Simulation summary

cotunnite-type lead bromide (space group Pnma) by BEEF-vdW → E_f -0.98 eV per atom [observed: formation enthalpy -277.4 kJ/mol (298 K)]
stolzite (lead tungstate) by revTPSS → E_f -1.85 eV per atom [observed: formation enthalpy -1121 kJ/mol (298 K, Kubaschewski's thermochemical tables)]
cubic Sc2O3 (space group Ia-3) by vdW-DF-cx → E_f -3.71 eV per atom [observed: formation enthalpy -1906.7 kJ/mol (298 K)]
Tl2Hg3Te4 (space group C2/c) by PBEsol → E_f -0.17 eV per atom
stibiocolumbite (NbSbO4) by BLYP → E_f -2.21 eV per atom
nickel phosphorus trisulfide (space group C2/m) by PBE+D3 (remark: D3 may have made this false) → E_f -0.29 eV per atom
monoclinic tungsten trioxide (space group P2_1/c) by LAK → E_f -2.42 eV per atom [observed: formation enthalpy -200.8 kcal/mol (yellow, 298 K)]
KCu3S2 (space group C2/m) by r2SCAN+rVV10 → E_f -0.57 eV per atom
rock-salt europium telluride (space group Fm-3m) by revPBE+D3 → E_f -1.72 eV per atom [observed: formation enthalpy -389.9 kJ/mol]
Heusler Ni2NbGa (space group Fm-3m) by MACE-MPA-0 (a learned potential that was trained on PBE), at its own relaxed structure and not DFT's → E_f -0.33 eV per atom
CsSmGeSe4 (space group P212121) by MS2 → E_f -1.25 eV per atom
rhombohedral B4C (space group R-3m) by r2SCAN-L → E_f -0.05 eV per atom [observed: formation enthalpy -71.58 kJ/mol (298 K)]